First-principles data

In the lab, CaRuO3 (Pnma) shows a = 5.533, b = 7.663, c = 5.357 Å (powder X-ray diffraction, on the paper's own axes).
Task: estimate the r2SCAN meta-GGA result for calcium ruthenium trioxide (CaRuO3) (#62).
Answer: lattice constant a 5.540 Å, lattice constant b 7.658 Å, lattice constant c 5.344 Å, density 5.541 g/cm³, mean distance to the nearest neighbour 2.051 Å and shortest distance between two atoms 1.985 Å

Q: What does r2SCAN meta-GGA give for an O-for-N substitution (ON) (next to 6 Hf) in ordered Hf1.5Zr0.5N (#164) (1-in-12 replacement)?
A: The lattice constant a is 6.479 Å, the lattice constant c is 5.185 Å, the mean distance from the doped site to its 6 nearest neighbours is 2.297 Å and the change in volume per atom is -0.081 %.

Q: What does r2SCAN meta-GGA give for a C-for-N substitution (CN) in Zr4GaPN2 (#187) (1-in-8 replacement)?
A: The lattice constant a is 3.351 Å, the lattice constant c is 12.97 Å, the mean distance from the doped site to its 6 nearest neighbours is 2.309 Å and the change in volume per atom is 0.507 %.

Task: estimate the r2SCAN meta-GGA result for a Fe-for-Mn substitution (FeMn) in L21 MnIr2Ga (1-in-8 replacement).
Answer: lattice constant a 6.045 Å, mean distance from the doped site to its 8 nearest neighbours 2.594 Å and change in volume per atom -0.032 %

Q: What does r2SCAN meta-GGA give for ZrFeNi4 (#216)?
A: The lattice constant a is 6.702 Å.

Q: What does r2SCAN meta-GGA give for a Hf-for-vanadium substitution (Hf_V) (site 1 of 2) in VTaNbC3 (#156) (16.7% Hf-doped)?
A: The lattice constant a is 3.120 Å, the lattice constant c is 15.18 Å, the mean distance from the doped site to its 6 nearest neighbours is 2.228 Å and the change in volume per atom is 1.896 %.

Q: What does r2SCAN meta-GGA give for a Cu-for-Cd substitution (CuCd) (site 3 of 3) in Cd3Ga2HfO8 (#1) (1-in-6 replacement)?
A: The lattice constant a is 3.366 Å, the lattice constant b is 5.933 Å, the lattice constant c is 9.009 Å, the mean distance from the doped site to its 4 nearest neighbours is 1.963 Å and the change in volume per atom is -2.742 %.

Task: estimate the r2SCAN meta-GGA result for ZrNbRuC (#187).
Answer: lattice constant a 3.146 Å, lattice constant c 13.64 Å, density 8.444 g/cm³, mean distance to the nearest neighbour 2.364 Å and shortest distance between two atoms 2.194 Å

Q: What does r2SCAN meta-GGA give for Ta2Mo3 (P4/mmm)?
A: The lattice constant a is 3.201 Å, the lattice constant c is 16.05 Å, the density is 13.12 g/cm³, the mean distance to the nearest neighbour is 2.764 Å and the shortest distance between two atoms is 2.740 Å.

Task: estimate the r2SCAN meta-GGA result for a Mg-for-Ti substitution (MgTi) (site 1 of 2) in Ti4CrAlC2 (#187) (6.25% Mg-doped).
Answer: lattice constant a 3.039 Å, lattice constant c 13.80 Å, mean distance from the doped site to its 3 nearest neighbours 2.230 Å and change in volume per atom 0.956 %

Task: estimate the r2SCAN meta-GGA result for Na substituting for Pd in B2 PdCu (Pm-3m) (1 in 16).
Answer: lattice constant a 2.988 Å, mean distance from the doped site to its 8 nearest neighbours 2.642 Å and change in volume per atom 0.825 %

Task: estimate the r2SCAN meta-GGA result for a P-for-As substitution (PAs) (site 3 of 3) in ordered In0.5Al0.5As0.75Sb0.25 (#25) (1-in-12 replacement).
Answer: lattice constant a 4.225 Å, lattice constant b 4.246 Å, lattice constant c 11.99 Å, mean distance from the doped site to its 4 nearest neighbours 2.504 Å and change in volume per atom -0.653 %